LDA run on tungsten molybdenum tin sulfide (W2MoSnS8) (#187) finished: density of states within about 0.4 eV of the Fermi level = 0.099 states/eV per atom
PBE run on Mo3ReS8 (Pmm2) finished: density of states within about 0.4 eV of the Fermi level = 0.240 states/eV per atom
r²SCAN+rVV10 run on thorium vanadium boride (ThVB4) (#65) finished: density of states within about 0.4 eV of the Fermi level = 0.247 states/eV per atom
LDA run on In2Al4As4BiP (#156) finished: density of states within about 0.4 eV of the Fermi level = 0.155 states/eV per atom
PBE run on Zr4TaNbMo2N8 (#42), +3% biaxial strain in the (001) plane finished: density of states within about 0.4 eV of the Fermi level = 0.357 states/eV per atom
PBEsol run on tantalum niobium nitride (Ta5NbN6) (#8), +3% uniaxial strain along [100] (remark: doubtful) finished: density of states within about 0.4 eV of the Fermi level = 0.118 states/eV per atom
vdW-DF-cx run on hafnium tantalum titanium selenide (Hf2Ta2TiSe10) (#156) finished: density of states within about 0.4 eV of the Fermi level = 0.353 states/eV per atom
r2SCAN run on Ca2Cu3O4Cl2 (#139) finished: density of states within about 0.4 eV of the Fermi level = 0.160 states/eV per atom, spin polarisation near the Fermi level = -8.53 %, largest spin moment on one atom = 0.653 μB
r2SCAN run on hafnium niobium nitride (HfNbN2) (#8), +2% biaxial strain in the (001) plane finished: density of states within about 0.4 eV of the Fermi level = 0.332 states/eV per atom, energy relative to the unstrained cell = 14.44 meV/atom, mean in-plane stress, positive in tension = 10.31 GPa
PBEsol run on intermetallic Mn2FeNi9 (#123) finished: density of states within about 0.4 eV of the Fermi level = 0.911 states/eV per atom, spin polarisation near the Fermi level = -16.69 %, largest spin moment on one atom = 3.304 μB
PBE run on ruthenium cobalt silicide (RuCo3Si8) (#12), at 4.5 GPa finished: density of states within about 0.4 eV of the Fermi level = 0.409 states/eV per atom
PBEsol run on PdNi7Ge7Si (#6), +1.6% biaxial strain in the (001) plane, other dimensions held finished: density of states within about 0.4 eV of the Fermi level = 0.361 states/eV per atom
PBE run on chromium aluminum nitride (CrAl2N3) (#59) (remark: not the ground state; doubtful) finished: density of states within about 0.4 eV of the Fermi level = 0.196 states/eV per atom, spin polarisation near the Fermi level = 46.23 %
PBEsol run on NbZrSi2O8 (#119), +3.6% uniaxial strain along [001], other dimensions held finished: density of states within about 0.4 eV of the Fermi level = 0.281 states/eV per atom, energy relative to the unstrained cell = 19.93 meV/atom, uniaxial stress, positive in tension = 15.95 GPa
PBE run on Zr4SiC (#74), on the lattice of Ti4SiC finished: density of states within about 0.4 eV of the Fermi level = 0.571 states/eV per atom
PBE run on tantalum niobium carbide (TaNb2C3) (#187) (remark: doubtful: the average over energy may be far from the value at the Fermi level itself, and can even change the other way) finished: density of states within about 0.4 eV of the Fermi level = 0.423 states/eV per atom
PBEsol run on hafnium zirconium titanium nitride (Hf2Zr3Ti2N7) (#12) finished: density of states within about 0.4 eV of the Fermi level = 0.366 states/eV per atom
PBEsol run on TaCrN2 (P3m1), no spin finished: density of states within about 0.4 eV of the Fermi level = 0.635 states/eV per atom, energy relative to the ferromagnetic start = -17.83 meV per Cr atom
LDA run on HgBa2Ca2Cu3O8 (#123) (remark: doubtful) finished: density of states within about 0.4 eV of the Fermi level = 0.161 states/eV per atom
r2SCAN run on L10 NiPt, spins ferromagnetic finished: density of states within about 0.4 eV of the Fermi level = 1.032 states/eV per atom, spin polarisation near the Fermi level = -59.47 %, largest spin moment on one atom = 0.926 μB [lab value: Ni0.5Pt0.5 (alloy, Fm-3m): ordered moment 0.28 μB (for Ni, magnetic diffuse neutron scattering)]
r²SCAN+D3(BJ) run on NbW3S2Se6 (P3m1), +1.2% biaxial strain in the (0001) plane finished: density of states within about 0.4 eV of the Fermi level = 0.212 states/eV per atom, energy relative to the unstrained cell = 4.619 meV/atom, mean in-plane stress, positive in tension = 2.969 GPa
PBE+rVV10L run on W3VS7Se (#156) finished: density of states within about 0.4 eV of the Fermi level = 0.177 states/eV per atom, spin polarisation near the Fermi level = -22.70 %, largest spin moment on one atom = 0.693 μB
LDA run on intermetallic MnFe2CoNi8 (#123), -4.5% uniaxial strain along [001] finished: density of states within about 0.4 eV of the Fermi level = 1.091 states/eV per atom, spin polarisation near the Fermi level = -29.40 %, largest spin moment on one atom = 2.858 μB
PBEsol run on Pb3SnC2 (P-3m1) finished: density of states within about 0.4 eV of the Fermi level = 0.403 states/eV per atom
PBEsol run on titanium iridium germanide (Ti4Ir7Ge6) (#229) finished: density of states within about 0.4 eV of the Fermi level = 0.565 states/eV per atom
PBEsol run on strontium titanium ruthenium silicide (SrTiRu6Si4) (#191) finished: density of states within about 0.4 eV of the Fermi level = 0.925 states/eV per atom
PBE+D3(BJ) run on tungsten molybdenum telluride (W3MoTe8) (#6), at 8 GPa finished: density of states within about 0.4 eV of the Fermi level = 0.309 states/eV per atom
PBEsol run on WHf2SiO8 (#3) finished: density of states within about 0.4 eV of the Fermi level = 0.403 states/eV per atom
PW91 run on Ta2ZrCN2 (#8), on the lattice of Ta2NbCN2 finished: density of states within about 0.4 eV of the Fermi level = 0.402 states/eV per atom
PBEsol run on tungsten aluminum carbide (W3AlC2) (#194), +2.25% biaxial strain in the (0001) plane finished: density of states within about 0.4 eV of the Fermi level = 0.622 states/eV per atom, energy relative to the unstrained cell = 16.32 meV/atom, mean in-plane stress, positive in tension = 9.271 GPa
PBE run on iridium oxide (IrO2) (#205), +1% biaxial strain in the (111) plane (remark: doubtful) finished: density of states within about 0.4 eV of the Fermi level = 0.620 states/eV per atom
revPBE run on PdNi3GeSi (#51), at 6 GPa finished: density of states within about 0.4 eV of the Fermi level = 0.565 states/eV per atom